DFT results

GGA-PBE run on Heusler FeCo2In (space group Fm-3m) finished: net spin moment = 1.29 μB/atom
r²SCAN+rVV10 run on NaCuCl2 (space group R-3m), on the lattice of NaCuBr2 (remark: doubtful) finished: m_h* (harmonic average over directions) = 3.319 m_e
PBE+U run on Cu2GaAlO4 (space group C2/m) (remark: doubtful) finished: m_h* (harmonic average over directions) = 2.610 m_e
HSE06@PBE run on ordered Al0.5In0.5Sb (space group P-4m2), -0.75% uniaxial strain along [001] finished: computed band gap = 1.36 eV
GGA-PBEsol run on HfGe2Si3N8 (space group C2) finished: cell volume per atom = 10.9 Å^3/atom
GGA-PBEsol run on Ga2Al2AsSb3 (space group R3m), -0.75% uniaxial strain along [0001] finished: CBM effective mass = 0.09 m_e
MACE-MPA-0 (machine-learned potential) run on SrNbO2S (space group P4/mmm) (remark: without LO-TO splitting) finished: highest optical phonon frequency at Γ = 419 cm⁻¹
GFN1-xTB (tight binding) run on SnSi5Ge6 (space group Cm) finished: cell volume per atom = 23.8 Å^3/atom
MACE-MPA-0 (machine-learned potential) run on Mn3SnN (space group P-4m2) finished: cell volume per atom = 12.5 Å^3/atom
RPBE run on ordered Hf0.75Zr0.25O2 (space group P-4m2) finished: computed smallest valence-to-conduction band gap at the same k-point = 4.454 eV
GGA-PBEsol run on Ba3Zr2S7 (space group I4/mmm) finished: enthalpy of formation = -1.94 eV per atom
GGA-PBEsol run on Hf3Nb2WN6 (space group Cmmm), at 20 GPa finished: longest N bond length in the first coordination shell = 2.182 angstrom, ΔV/V_0 = -5.419 %
GGA-PBE run on Sn4S2SeTe, nanosheet (remark: doubtful) finished: IP = 4.31 eV
SevenNet-0 (machine-learned potential) run on LiPtCu (space group Imma) finished: G_Hill = 39.03 GPa, modulus of elasticity (Hill average) = 104.7 GPa, ν_VRH = 0.342, longitudinal acoustic velocity (polycrystalline average) = 4.117 km s⁻¹, transverse sound velocity v_t of the polycrystalline aggregate = 2.020 km s⁻¹, Debye temperature from elastic constants = 271.7 K
GGA-PBEsol run on BaFeHfO4 (space group I4mm) finished: crystallographic density D_x = 7.870 g/cm^3, mean nearest-neighbour (NN) spacing = 2.053 angstrom, a = 3.725 angstrom, lattice parameter c = 13.25 angstrom, mean bond length between the Fe site and its 4 nearest neighbours = 1.863 angstrom
GGA-PBEsol run on K2PtH4 (space group I4/mmm), -2.4% uniaxial strain along [100] (remark: without LO-TO splitting) finished: highest optical phonon frequency at Γ = 2061 cm⁻¹
r²SCAN run on MoTa2VO8 (space group Cm), -0.5% biaxial strain in the (001) plane finished: net spin moment = 0.25 μB/atom
AM05 run on Na2TaNbO6 (space group R3), +2% biaxial strain in the (0001) plane (remark: doubtful) finished: m_h* (harmonic average over directions) = 3.455 m_e
SevenNet-l3i5+D3(BJ) (machine-learned potential) run on RbNaHI (space group P4mm) finished: lowest zone-center optical phonon frequency (negative if imaginary) = 31.59 cm⁻¹
GGA-PBE run on Ta2Al3C4 (space group P63/mmc) finished: cell volume per atom = 11.3 Å^3/atom
GGA-PBE run on Ga2AlP3 (space group I-4m2) (remark: doubtful) finished: CBM effective mass = 0.39 m_e
GGA-PBEsol run on diopside (calcium magnesium metasilicate) (space group C2/c), +1% biaxial strain in the (001) plane finished: cell volume per atom = 11.2 Å^3/atom [expt.: unstrained CaMgSi2O6 (C2/c): volume = 10.97 Å³/atom (diffraction)]
DFT-LDA run on BST50 (space group P4/mmm) (remark: doubtful: the cells may differ in a second way, such as a distortion that only some of them made, so their differences needn't come from the stated change) finished: energy relative to the Pmm2 ordering = 3.321 meV per atom
GGA-PBE run on Ba4SrZr5O15 (space group Cmmm), +2.25% biaxial strain in the (001) plane, other dimensions held finished: computed band gap = 3.02 eV
r²SCAN run on W2TaSi3 (space group Cm) finished: crystallographic density D_x = 11.80 g/cm^3, mean nearest-neighbour (NN) spacing = 2.539 angstrom, a = 9.028 angstrom, b lattice parameter = 3.311 angstrom, lattice parameter c = 6.138 angstrom, angle between the a and c axes of the conventional cell = 104.0 °
GGA-PBE run on Ba2ZrTiO6 (space group P4/mmm), -3% biaxial strain in the (001) plane finished: CBM effective mass = 0.62 m_e
PET-OMat-S (machine-learned potential) run on ZrSn3S8 (space group R-3m), +1.6% uniaxial strain along [0001] finished: total energy per atom referenced to zero strain = 1.301 meV per atom, uniaxial stress (+ tensile, − compressive) = 1.077 GPa
PET-OMat-S (machine-learned potential) run on KLaTi2Se6 (space group P4/mmm) finished: enthalpy of formation = -1.21 eV per atom
SevenNet-l3i5 (machine-learned potential) run on YFe2 (space group P63/mmc) finished: G_Hill = 30.34 GPa, modulus of elasticity (Hill average) = 82.40 GPa, elastic stiffness constant C11 = 139.3 GPa, elastic stiffness constant C12 = 78.09 GPa, elastic stiffness constant C13 = 75.50 GPa, elastic stiffness constant C33 = 132.2 GPa
PET-OMat-S (machine-learned potential) run on Sr2NiCoO6 (space group P4/mmm), -1.2% biaxial strain in the (100) plane finished: total energy per atom referenced to zero strain = 2.470 meV per atom, mean biaxial stress (tension positive) = -2.863 GPa
PBE+U run on SrCrGe2O7 (space group Cmcm) finished: cell volume per atom = 14.4 Å^3/atom
r²SCAN run on PdAuBi8 (space group C222), -1% biaxial strain in the (100) plane finished: average DOS within approximately ±0.2 eV of the Fermi level = 0.563 states/eV per atom, total energy per atom referenced to zero strain = 1.733 meV per atom, mean biaxial stress (tension positive) = -0.853 GPa